Formula, Symmetry, System, Functional, Remark, Result, experimental value
C₁₄H₂₄Sn₂, C2/m, -, rVV10, doubtful, electron effective mass m* 2.31 m_e, -
P₂ScZr, P4/mmm, -, PBEsol, without LO-TO splitting, maximum zone-center phonon frequency (no LO-TO splitting) 356 cm⁻¹, -
C₄Nb₂Ti₃, C2/m, -2.4% biaxial strain in the (010) plane, r2SCAN, -, theoretical electronic band gap 0.00 eV, -
Sr2Co3O5, Cmmm, -, PET-OMat-S (machine-learned potential), -, atomic volume 14.0 Å³ per atom, -
F₆Ga₂MoNa, Fm3̄m, -, MS1, -, magnetic moment 0.30 Bohr magnetons per atom, -
beta-cristobalite silicon dioxide, Fd3̄m, -, rigid-ion Morse (force field), -, atomic volume 17.0 Å³ per atom, volume = 15.04 Å³/atom (diffraction)
Al₂Ca₂Te₅, P3̄m1, -, r²SCAN+D3(BJ), -, a-axis length 4.322 angstrom; lattice constant c 18.16 angstrom; D_calc 4.362 g/cm^3; average distance from each atom to its closest neighbor 2.751 angstrom, -
indium(II) selenide (InSe), C2/m, -, r²SCAN+D3(BJ), doubtful: it relaxed to a cell whose proportions differ from the given one's by over 8%, atomic volume 26.8 Å³ per atom, -
C₃H₃IN₂O₃, P2₁/m, -, HSE06+D3(BJ), -, softest optical mode frequency at q = 0 (negative if unstable) 29.78 cm⁻¹, -
FeGa₄Sc₂Sn₂, I4/mmm, -0.75% biaxial strain in the (001) plane, r2SCAN, -, total energy per atom referenced to zero strain 1.125 meV atom⁻¹; mean in-plane stress (negative in compression) -1.313 GPa, -
C₈H₂₆Al₂N₄, P1̄, at 1.5 GPa, GW (G₀W₀@PBE), -, theoretical smallest direct gap 6.193 eV, -
Ba₂CoCuN, P4/mmm, -, HSE06, -, atomic volume 22.8 Å³ per atom, -